HSE run on intermetallic HfRuRhGa (F-43m) finished: computed band gap Eg = 0.00 eV
r²SCAN run on AlBN2 (Pmn21) finished: computed direct gap Eg,dir = 5.165 eV
HSE run on stannite Cu2HgGeTe4 (I-42m) finished: computed direct gap Eg,dir = 0.369 eV
EAM (force field) run on Ag2Cu3 (R-3m) (remark: without LO-TO splitting) finished: highest phonon wavenumber at q = 0 (without LO–TO splitting) = 301 cm^-1
r²SCAN run on zinc-blende MgSe (F-43m), -0.8% biaxial strain in the (001) plane finished: density = 3.293 g/cm3, mean distance to the closest neighbouring atom = 2.567 Å, shortest bond length from Se to its first coordination sphere = 2.567 Å, longest center-to-vertex distance in the Se coordination polyhedron = 2.567 Å, (001) out-of-plane strain = 1.074 % [lab value: unstrained MgSe (phase not stated): density 4.21 g/cm³]
r²SCAN run on Ca4SnTe5 (calcium tin telluride) (I4/mmm) finished: mean atomic volume = 32.6 Å³ per atom
HSEsol+SOC run on intermetallic Hf5Ni3 (P4/mmm) finished: computed band gap Eg = 0.00 eV
SevenNet-0 (machine-learned potential) run on LaCu2InO4 (lanthanum copper indium oxide) (P-3m1) finished: mean atomic volume = 16.5 Å³ per atom
r²SCAN run on FrLuTe2 (P63/mmc) finished: mh* (harmonic average over directions) = 0.411 m_0
GGA-PBEsol run on CaAu2Se2 (calcium gold selenide) (P-3m1) finished: heat of formation = -0.64 eV per atom
GGA-PBEsol run on ordered BaSe0.5Te0.5 (R-3m) finished: compression modulus = 36 GPa
r²SCAN run on K2LiSb (F-43m) finished: mean atomic volume = 30.3 Å³ per atom
MS-PBEl run on Ba5Sb2P2 (Cc) finished: mh* (harmonic average over directions) = 0.699 m_0, ΔE_mix vs. Cmce Ba5P4 and Cmce Ba5Sb4 = 30.79 meV per atom
SevenNet-0 (machine-learned potential) run on ordered Cs0.5K0.5GaPb (P4mm) finished: heat of formation = -0.20 eV per atom
HISS run on ordered InP0.5Sb0.5 (Cm) finished: computed band gap Eg = 0.89 eV
PET-OMat-S (machine-learned potential) run on intermetallic PdPt5Ag2 (Immm) finished: mean atomic volume = 15.9 Å³ per atom
GGA-PBEsol run on zinc-blende Si0.5Ge0.5 (F-43m), +1.5% strain applied along the [110] axis finished: elastic strain energy = 2.116 meV per atom, applied uniaxial stress (σ > 0 for tension) = 2.100 GPa
HSE run on ZrMoSe4 (P-6m2) (remark: doubtful: it includes the strain energy of another functional's geometry) finished: heat of formation = -0.97 eV per atom
EAM (force field) run on AgPtCu (P4/nmm) (remark: doubtful: it relaxed to a cell whose proportions differ from the given one's by over 8%; without LO-TO splitting) finished: highest phonon wavenumber at q = 0 (without LO–TO splitting) = 251 cm^-1
SevenNet-l3i5 (machine-learned potential) run on Cd8S2Te3Se3 (P1) finished: heat of formation = -0.56 eV per atom
DFT-LDA run on Ca4PbO5 (calcium lead oxide) (I4/m) (remark: doubtful: it includes the strain energy of another functional's geometry) finished: heat of formation = -2.86 eV per atom
GGA-PBEsol run on InAl3P3Sb (Pmm2) finished: computed direct gap Eg,dir = 0.888 eV
r²SCAN run on zinc-blende cadmium sulphide (F-43m), (110) in-plane biaxial strain of -1% finished: min. optical phonon freq. at Γ (imag. as negative) = 232.1 cm^-1, average lattice thermal conductivity at 300 K = 14.83 W/m-K, mean κ_lat of the monoisotopic crystal at T = 300 K = 15.66 W/m-K [lab value: unstrained CdS (P63mc): thermal conductivity 20 W/(m K) (283 K, handbook value)]
PET-OMat-S (machine-learned potential) run on intermetallic TiCoCuSn (F-43m) finished: mean atomic volume = 14.5 Å³ per atom
GGA-PBEsol run on KBeP (potassium beryllium phosphide) (P-6m2) (remark: without LO-TO splitting) finished: highest phonon wavenumber at q = 0 (without LO–TO splitting) = 617 cm^-1
TPSS run on intermetallic ZnZrNi2 (P4/mmm) finished: mean atomic volume = 13.9 Å³ per atom
r²SCAN run on Rh2CuTi3 (Cmmm), on the lattice of Rh2CuAl3 finished: density of states within about 0.2 eV of the Fermi energy = 0.706 states/eV per atom
GGA-PBEsol run on ordered Sr0.5Ca0.5RuSi0.25Ge0.75 (I4mm), (001) in-plane biaxial strain of +2.4% finished: density of states within about 0.4 eV of the Fermi energy = 0.410 states/eV per atom, elastic strain energy = 12.77 meV per atom, mean in-plane stress σ∥ (positive = tensile) = 4.055 GPa
mTASK run on Na2HOBr (P21/m) finished: conduction-band effective mass = 0.45 m_0
GGA-PBEsol run on intermetallic AuSn2 (Fm-3m) finished: mean atomic volume = 24.8 Å³ per atom [lab value: AuSn2 (Pbca): volume 23.72 Å³/atom (diffraction)]
optB88-vdW run on intermetallic Mg2Pd3Sn (P-3m1) finished: density of states within about 0.2 eV of the Fermi energy = 0.353 states/eV per atom
r²SCAN run on Pb5Se3Te2 (Immm) (remark: without LO-TO splitting) finished: highest phonon wavenumber at q = 0 (without LO–TO splitting) = 139 cm^-1